At the OFR2 level, beta-Ge3N4 (at p = 10 GPa) shows a theoretical band gap Eg of 2.5 eV.

At the r²SCAN+D3(BJ)-ATM+SOC level, AuAgBr4 (No. 15) shows an average volume per atom of 28 Å3/atom.

According to GGA-PBEsol, KCO3 (No. 167) (remark: without LO-TO splitting) has a highest optical phonon frequency at Γ of 1441 cm-1.

According to vdW-DF, MoCs2O2S2 (No. 15) has an average volume per atom of 30 Å3/atom.

At the GGA-PBEsol level, BiBaO2Br (No. 107) (in the unit cell of BaBiO2I) (remark: without LO-TO splitting) shows a highest optical phonon frequency at Γ of 394 cm-1.

According to TM, RhV (No. 65) (+4.5% equibiaxial strain in (100)) has a theoretical band gap Eg of 0.0 eV.

According to r²SCAN, Cs4H4SeS3 (Cm) has a mean shortest distance from S to any other atom of 1.344 Å and a mean shortest distance from Se to any other atom of 1.468 Å.

At the GGA-PBEsol level, MgCa2NAs (No. 123) shows a theoretical band gap Eg of 0.0 eV.

At the rVV10 level, Mg5C (R-3m) (remark: without LO-TO splitting) shows a highest optical phonon frequency at Γ of 515 cm-1.

At the OFR2 level, Pd2Ta (No. 71) shows an average volume per atom of 15 Å3/atom. In the lab, Pd2Ta (Immm) shows a volume of 15.36 Å³/atom (diffraction).

According to r²SCAN, Pt2SrAs2 (No. 139) has a ΔHf of -0.8 eV per atom.

According to GGA-PBEsol, InScN2 (No. 59) has a bulk modulus K of 194 GPa.

According to PET-OMAD-S (machine-learned potential), Cu4Ag2Ca (No. 139) has a lowest ω_opt(Γ) (< 0 if imaginary) of 29.82 cm-1.

At the r²SCAN level, WTiZr (No. 74) shows a ΔHf of 0.0 eV per atom.

At the HSE level, InTi3 (No. 139) (+1% axial strain in the [001] direction) shows a density of states within about 0.2 eV of the Fermi energy of 0.540 states/eV per atom, an average Fermi velocity of 3.995 10⁵ m/s, an elastic strain energy of 0.911 meV per atom and a σ (uniaxial, tension positive) of 1.790 GPa.

At the optB88-vdW level, CoNiAgAl (Pmm2) shows a theoretical band gap Eg of 0.0 eV.

At the WC level, AuSiAs (No. 160) shows a harmonic average of the effective mass of holes over crystal directions of 0.250 m_e.

At the HSE level, Pt2RhMo3 (No. 123) shows a density of states within about 0.2 eV of the Fermi energy of 0.497 states/eV per atom.

At the r²SCAN level, NiGe2 (Pnnm) shows a ΔHf of -0.1 eV per atom.

According to GGA-PBEsol, CaS3 (No. 41) (-2.25% equibiaxial strain in (001)) has an average volume per atom of 21 Å3/atom.

At the HSE level, tetragonal LaOF shows a theoretical band gap Eg of 6.4 eV.

At the r²SCAN level, Li2NaH3I2ClBr3 (No. 1) shows an electron band mass of 0.54 m_e.

At the HSE level, AlGa2BP4 (No. 38) shows a theoretical Eg^dir of 1.742 eV.

At the DFT-LDA level, Mg2PdAl (P63/mmc) shows a density of states within about 0.2 eV of the Fermi energy of 0.322 states/eV per atom.

At the PET-OMAD-S (machine-learned potential) level, GaV4ZnC2 (No. 187) (remark: without LO-TO splitting) shows a highest optical phonon frequency at Γ of 721 cm-1.

At the DSH level, IF3 (No. 36) (at p = 1 GPa) shows a theoretical Eg^dir of 4.572 eV.

At the HSE level, PdNb2 (No. 69) (-1% equibiaxial strain in (100)) shows an average volume per atom of 17 Å3/atom.

At the rVV10 level, Bi2S2Te (No. 12) (+1.5% axial strain in the [100] direction) (remark: doubtful: it relaxed to a cell whose proportions differ from the given one's by over 8%) shows a lowest ω_opt(Γ) (< 0 if imaginary) of 42.22 cm-1.

According to r²SCAN, HgK2F5 (No. 123) has a ΔHf of -2.1 eV per atom.

At the DFT-LDA level, IrCoRuW (No. 47) shows a density of states within about 0.2 eV of the Fermi energy of 0.539 states/eV per atom and an average Fermi velocity of 4.690 10⁵ m/s.

According to HSE, Ag2CdSnSe3S (Pm) (remark: doubtful: this method may have relaxed the cell to another structure than the given one) has an average volume per atom of 29 Å3/atom.

According to GGA-PBEsol, PbMg4Te2Se3 (Cm) has an electron band mass of 0.70 m_e.